Computed values

formula  symmetry  case  theory  remark  result  experimental value
GST-225  Cm  -2% biaxial strain parallel to (001)  PBE  -  volume per atom 31 Å^3/atom  -
HfNbSi2O8  I-4m2  -  MACE-MPA-0 (machine-learned potential)  -  lowest q = 0 optical phonon frequency ν_opt (minus sign if imaginary) 144.4 cm^-1  -
Al₂ScN₃  P3m1  +3% [11̄00] uniaxial strain  PBEsol  -  computed electronic band gap 3.0 eV  -
w-boron nitride  P6₃mc  +0.75% biaxial strain parallel to (0001)  PBE  without LO-TO splitting  top zone-centre optical mode 1106 cm^-1  unstrained BN (hexagonal, AA' stacking, P63/mmc): highest zone-centre phonon = 1366 cm⁻¹ (Raman spectroscopy)
TaMo₃S₈  P6̄m2  -1.5% biaxial strain parallel to (0001)  GFN1-xTB (tight binding)  doubtful: it relaxed to a cell whose proportions differ from the given one's by over 8%  volume per atom 17 Å^3/atom  -
Hg2AsBr  P3m1  on the lattice of Hg2AsCl  PBEsol  -  average nearest-neighbor distance 2.697 Å; mean radius of the first coordination shell around the bromine site 2.664 Å  -
Fe₃Co₂Mn  Cmmm  -  PBE  -  net magnetic moment μ 2.2 μ_B/atom  -
Mn₄Ta₂O₉  P3̄c1  -  r2SCAN  -  maximum local spin moment 4.520 μB  ordered moment = 4.8 μB (trigonal corundum-derived, for Mn, 1 K, powder neutron diffraction)
MnFeCoSn  F-43m  on the lattice of MnFeCoGa  PBEsol  -  DOS near E_F (about ±0.2 eV) 0.630 states/eV per atom; Fermi velocity averaged over the Fermi surface 1.785 10⁵ m/s; spin polarization near the Fermi level 86.37 %; maximum local spin moment 2.518 μB  -
HfZrI8  P2  -  PBE+D3(BJ)  -  mass density 5.366 g/cc; average nearest-neighbor distance 2.772 Å; lattice parameter a 7.007 Å; unit-cell parameter b 8.349 Å; c 7.164 Å; β (conventional cell) 108.4 °  -
HfSnSe₄  -  2D form, with the lattice vectors of HfSnS₄  PBEsol  -  DOS near E_F (about ±0.2 eV) 0.204 states/eV per atom  -
ψ-Au₃In₂  -  -  r2SCAN  -  DOS near E_F (about ±0.2 eV) 0.274 states/eV per atom  -
Mo₂SSe₂Te  P3m1  under 4 GPa  PBE+D3(BJ)  -  volume per atom 19 Å^3/atom  -
Hf6CN3  Pm  -  PET-OMAD-S (machine-learned potential)  -  Hill-averaged shear modulus G_H 109.6 GPa; polycrystalline Young's modulus (Hill) 275.4 GPa; Poisson's ratio (Hill) 0.256; longitudinal sound velocity v_l (polycrystalline) 4.972 km s⁻¹; speed of sound (shear waves, polycrystal) 2.846 km s⁻¹; Debye temperature from elastic constants 392.4 K  -
ZrSn₂S₂Se₄  P3m1  -  LDA  doubtful: it includes the strain energy of another functional's geometry  formation energy per atom -0.8 eV per atom  -
Ag₃Ga₃Sn₂  Pmm2  -  PET-OMAD-S (machine-learned potential)  without LO-TO splitting  top zone-centre optical mode 165 cm^-1  -